Au9 In1 Sb2 (space group #164) | MACE-MPA-0 (machine-learned potential) | elastic constant C44 8.11 GPa | Poisson's ratio (Hill average) 0.482 | longitudinal speed of sound in a polycrystal 2.679 km/s | transverse speed of sound in a polycrystal 0.501 km/s | elastic Debye temperature 63.16 K
Au5 P1 Zr1 (space group #123) | r2SCAN | energy of formation -0.1 eV per atom
Cd3 Mg2 S3 Se2 (space group #160), under biaxial strain of +3% in the (0001) plane, other dimensions fixed | OFR2 | calculated band gap 1.1 eV
MgNi (space group P4/mmm) | r2SCAN | lattice constant a 2.932 Å | lattice constant c 3.182 Å | density 5.040 g/cm³ | mean distance to the nearest neighbour 2.613 Å [experimental value: a = 2.997, c = 3.166 Å]
Ge1 S2 Se2 Sn1 (space group #8) | r2SCAN+D3(BJ) | mean distance from the Ge site to its 6 nearest neighbours 2.512 Å
B6 Nb2 Sc1 (space group #191) | PET-OMAD-S (machine-learned potential) | volume 9 Å³ per atom
Cl1 F2 Rb1 (space group #166) | MS1 | volume 27 Å³ per atom
Ba2 O8 Sn3 (space group #12), under biaxial strain of +1.5% in the (001) plane, other dimensions fixed | SevenNet-l3i5 (machine-learned potential) | energy relative to the unstrained cell 4.570 meV/atom | mean in-plane stress, positive in tension 2.801 GPa